DFT results

Compound & Symmetry & System & Functional & Remark & Result & experimental value \\
\hline
indium gallium aluminum nitride (InGaAlN3) & P3m1, no. 156 & - & PET-OMat-S (machine-learned potential) & - & shear modulus (Hill average) 82.27 GPa; Young's modulus (Hill average) 208.8 GPa; elastic constant C11 264.3 GPa; elastic constant C12 93.11 GPa; elastic constant C13 82.64 GPa; elastic constant C33 314.2 GPa & - \\
ZrSiGe2 & P-4m2 & - & r2SCAN+SOC & - & density of states within about 0.2 eV of the Fermi level 0.375 states/eV per atom; mean Fermi velocity 3.078 10⁵ m/s & - \\
GaIn3Te2Se2 & F222, no. 22 & at 3 gigapascals & DFT (PBEsol) & - & volume 25.1 Å³ per atom & - \\
ZrSi & Cmmm & - & revPBE & - & density of states within about 0.2 eV of the Fermi level 0.469 states/eV per atom; mean Fermi velocity 4.360 10⁵ m/s & - \\
copper scandium aluminum oxide (Cu2ScAlO4) & C2/m, no. 12 & - & DFT (PBEsol) & - & computed smallest direct gap 2.052 eV & - \\
B-type Sc2O3 & - & - & MACE-MPA-0 (machine-learned potential) & - & volume 11.4 Å³ per atom & Sc2O3 (Ia-3): volume 11.80 Å³/atom (diffraction) \\
tetragonal Ru2Si3 & P-4c2, no. 116 & biaxially strained by +1.5% in the (001) plane & DFT (PBEsol) & - & energy relative to the unstrained cell 7.329 meV/atom; mean in-plane stress, positive in tension 5.748 GPa & - \\
cobalt oxide (Co5O8) & F-43m, no. 216 & - & DFT (PBEsol) & - & net moment 0.38 μB per atom & - \\
cadmium mercury zinc selenide (CdHgZnSe3) & Imm2, no. 44 & -2.25% strain along [100], no Poisson relaxation & DFT (PBEsol) & - & mean distance to the nearest neighbour 2.527 Å; shortest distance from Cd to its first shell of neighbours 2.599 Å; longest distance from Cd to its first shell of neighbours 2.605 Å & - \\
molybdenum tin telluride (Mo3SnTe8) & P-6m2, no. 187 & - & r2SCAN meta-GGA & - & density of states within about 0.4 eV of the Fermi level 0.204 states/eV per atom & - \\
Ga6InAlP2As6 & Cm, no. 8 & applied [100]–[010] shear of +2.25% & HSE06@PBE & - & computed smallest direct gap 1.406 eV & - \\
scandium gallium aluminum oxide (Sc2GaAlO6) & R3, no. 146 & - & DFT (PBE) & - & volume 10.7 Å³ per atom & - \\
ordered Zr0.5Ti0.5O2 & I-4m2, no. 119 & +2.4% [110] uniaxial strain & rigid-ion Morse (force field) & - & energy relative to the unstrained cell 4.419 meV/atom; uniaxial stress, positive in tension 4.619 GPa & - \\
MoSSe & P-3m1 & - & optB86b-vdW & - & volume 19.2 Å³ per atom & - \\
strontium hafnium titanium oxide (Sr3HfTi2O9) & Cmmm, no. 65 & biaxially strained by -1% in the (001) plane & MACE-MPA-0 (machine-learned potential) & - & volume 12.7 Å³ per atom & - \\
vanadium indium carbide (V2InC) & P63/mmc, no. 194 & biaxially strained by -1.5% in the (0001) plane & DFT (PBEsol) & - & density of states within about 0.2 eV of the Fermi level 0.607 states/eV per atom; energy relative to the unstrained cell 6.669 meV/atom; mean in-plane stress, positive in tension -5.616 GPa & - \\
trigonal Te & P3121 & -3% uniaxial strain along [1-100] & PET-OMat-S+D3(BJ) (machine-learned potential) & without LO-TO splitting & top optical phonon 134 cm⁻¹ & unstrained Te (hexagonal (trigonal) tellurium, P3121): highest zone-centre phonon 141.1 cm⁻¹ (Raman) \\
hafnium zirconium titanium oxide (Hf2ZrTiO8) & I-4, no. 82 & biaxially strained by +2.4% in the (100) plane & DFT (PBEsol) & - & lattice constant c 10.61 Å; density 7.749 g/cm³; mean distance to the nearest neighbour 1.970 Å; shortest distance from Ti to its first shell of neighbours 1.823 Å; longest distance from Ti to its first shell of neighbours 1.904 Å & - \\
ordered Cd0.75Zn0.25Se & P3m1, no. 156 & - & DFT (PBE) & - & lattice constant a 4.297 Å; lattice constant c 14.14 Å; density 5.277 g/cm³; mean distance to the nearest neighbour 2.609 Å & - \\
niobium carbide (NbC) & P-6m2, no. 187 & - & PET-OMAD-S (machine-learned potential) & - & energy of formation -0.25 eV per atom & NbC (cubic, Fm-3m): formation enthalpy -138.1 kJ/mol, or -0.7157 eV/atom (298 K) \\
AlInAu2Sb4 & P222 & on the lattice of AlInGa2Sb4 & DFT (PBEsol) & - & density of states within about 0.2 eV of the Fermi level 0.515 states/eV per atom & - \\
zinc gallium aluminum oxide (Zn6GaAl3O12) & Cm, no. 8 & biaxially strained by -1% in the (001) plane & SevenNet-l3i5 (machine-learned potential) & - & volume 11.0 Å³ per atom & - \\
ordered Cd0.5Mg0.5Cl2 & - & two-dimensional (2D) nanosheet, both in-plane lattice constants changed by +1.6% & DFT (PBE) & - & energy relative to the unstrained cell 1.848 meV/atom; mean in-plane stress, positive in tension 0.654 N/m & - \\
cubic ZnTe & - & biaxially strained by -0.8% in the (001) plane & HSE06 hybrid DFT & - & computed band gap 1.99 eV & unstrained ZnTe (sphalerite, F-43m): band gap 2.25 eV (at Γ) \\